Compound	Space group	Case	Method	Remark	Result	observed
L12-ordered Au3Cu	-	(111) face, slab thickness = 9.2 Å	GGA-PBE	doubtful: it includes the strain energy of another functional's geometry	γ_surf 0.76 J/m²	-
SbI3Cl3F5	P1	-	r2SCAN+rVV10	doubtful: it includes the strain energy of another functional's geometry	formation energy referenced to the P-1 phases of SbI3Cl8 and SbI3F8 49.17 meV per atom	-
α-CaF2	-	(111) face, slab thickness = 18.8 Å	r²SCAN	-	average nearest-neighbor distance ⟨d_NN⟩ 2.348 angstrom; slab thickness d between the centres of the outermost atoms 17.28 angstrom; shortest interatomic contact 2.338 angstrom	-
hexagonal Sn	P63/mmc	-	SCAN	-	electronic DOS in a window of about ±0.4 eV centered on the Fermi energy 0.090 states/eV per atom	-
orthorhombic CdHg3S2Te2	Cmm2	-	Stillinger-Weber (force field)	-	polycrystalline shear modulus in the Voigt-Reuss-Hill approximation 18.53 GPa; isotropic Young's modulus in the Voigt–Reuss–Hill (VRH) scheme 49.52 GPa; frequency of the highest optical mode at Γ in the computed cell 340.3 1/cm; Poisson's ratio (Hill) 0.336; longitudinal sound velocity v_l (polycrystalline) 3.190 km/s; transverse elastic wave velocity in the polycrystal 1.585 km/s	-
Nb2VSi6	C222	neutral Nb-on-V antisite, 36-atom cell, from the pure elements	PET-OMat-S (machine-learned potential)	-	defect formation enthalpy ΔH_f -0.28 eV	-
Pt	-	(110) face, slab thickness = 5.6 Å	GGA-PBE	-	E_vac − E_F 5.46 eV	work function 5.4 eV ((110) face)
orthorhombic TiGeSi	F222	(110) face, slab thickness = 8.5 Å	GGA-PBEsol	-	E_vac − E_F 4.07 eV	-
hexagonal CoCu	P63/mmc	(10-10) face, slab thickness = 4.3 Å	GGA-PBEsol	-	E_vac − E_F 4.04 eV	-
Pd2Ni3	-	(100)-oriented slab, parent-cubic {211} orientation, thickness of about 7 Å, with replacement of the outermost palladium by indium	GGA-PBEsol	-	average nearest-neighbor distance ⟨d_NN⟩ 2.515 angstrom; separation of the outermost nuclei along the surface normal 6.881 angstrom; minimum distance d_min from a substitution site to any atom in the rest of the slab 2.668 angstrom	-
defect chalcopyrite HgGa2Se4	-	Sn substitutional on Ga (Sn_Ga) (site 2 of 2), sublattice concentration 1/10	GGA-PBEsol	-	calculated largest E_g near the Fermi energy 0.701 eV; calculated HOMO-LUMO gap 0.000 eV	undoped HgGa2Se4 (defect chalcopyrite, I-4): band gap 1.95 eV (298 K)
HfZrAs2Br2	P2/m	-	PBE+D3(BJ)	-	volume 23.7 Å³/atom	-
tetragonal WGeSi	I4mm	-	MACE-MPA-0 (machine-learned potential)	-	volume 14.4 Å³/atom	-
monoclinic ordered NbAs0.5P0.5	Pc	(010) face, slab thickness = 19.1 Å	PET-OMAD-S (machine-learned potential)	-	γ_surf 1.98 J/m²	-
orthorhombic PtSi	Pnma	-	GGA-PBE	-	length of lattice vector a 5.660 angstrom; b 3.624 angstrom; c-axis length 5.996 angstrom; density 12.05 g/cm3; average nearest-neighbor distance ⟨d_NN⟩ 2.438 angstrom; shortest interatomic contact 2.438 angstrom	a = 5.577 Å (diffraction, on the paper's own axes), density 12.4 g/cm³ (orthorhombic, 298 K)
L10 NiFe	P4/mmm	(101) surface, 4.1 Å film	GGA-PBE	-	E_vac − E_F 4.81 eV	-
trigonal Ge3SSeTe	P3m1	(11-20) face, slab thickness = 9.9 Å	GGA-PBE	-	EA 4.11 eV	-
GaAl2Bi3	Imm2	(010) surface, 6.7 Å film	r²SCAN	-	E_vac − E_F 4.44 eV	-
rhombohedral BiSbSTe2	R3m	2D sheet, 1 ML	PBE+D3(BJ)	-	formation energy per atom -0.12 eV per atom	-
rhombohedral Ga2Al2P3As	R3m	neutral Al on the Ga site (Al_Ga) (next to 4 P), 32 atoms per supercell	GGA-PBEsol	-	mean radial shift ⟨Δr⟩ of the defect's first neighbours (negative if inward) 0.003 angstrom; max. displacement of host atoms 0.005 angstrom	-
α-MgH2	P42/mnm	(100) surface, 20.1 Å film	r2SCAN+D3(BJ)-ATM	-	γ_surf 0.75 J/m²	-
rhombohedral ordered Cd0.5Zn0.5O	R3m	(11-20) face, slab thickness = 3.4 Å	GGA-PBE	-	EA 4.01 eV	-
Hg2SeTe	R3m	-	GGA-PBE	doubtful: it includes the strain energy of another functional's geometry	formation energy per atom -0.20 eV per atom	-
B1 LiBr	-	(001) face, slab thickness = 13.8 Å	HSE06@PBE	-	calculated band gap 5.98 eV	bulk LiBr (NaCl structure, Fm-3m): band gap 7.6 eV